Within PBE, VNiSi in F-43m (remark: doubtful: it includes the strain energy of another functional's geometry) is found to have a ΔE_f of -0.3 eV per atom.

Cs4TiSnCl12 in P4/mmm (at 1 GPa) was studied in LDA, where its electron band mass equals 2.30 m₀.

Within PBEsol, Sn2NS in P4/mmm is found to have a C33 of 132.4 GPa, a C44 of 20.20 GPa, a Voigt-Reuss-Hill Poisson ratio ν_VRH of 0.326, a polycrystalline longitudinal sound velocity of 4.408 km/s, a transverse sound velocity v_t of the polycrystalline aggregate of 2.242 km/s and an elastic Debye temperature θ_D of 276.3 K.

Within MACE-MPA-0 (machine-learned potential), Fe3CoB4 in Imm2 is found to have an atomic volume of 8 Å3/atom.

Within PBEsol, GaAlNP in Pmc21 is found to have an a of 3.505 Å, a b lattice parameter of 6.039 Å, a lattice constant c of 5.686 Å, a mass density of 3.910 g/cm³ and a mean nearest-neighbour distance of 2.041 Å.

Experiment gives CsCl (Pm-3m) a static permittivity of 7.2. rocksalt cesium chloride was studied in PBE, where its static dielectric constant equals 6.

Within PBE+D4, Ga4Al3N4As3 in Cm is found to have a density of states N(E) averaged over approximately E_F ± 0.4 eV of 0.060 states/eV per atom.

TiVSi2 in R-3m (on the lattice of TiTaSi2) was studied in PBEsol, where its theoretical band gap equals 0.0 eV.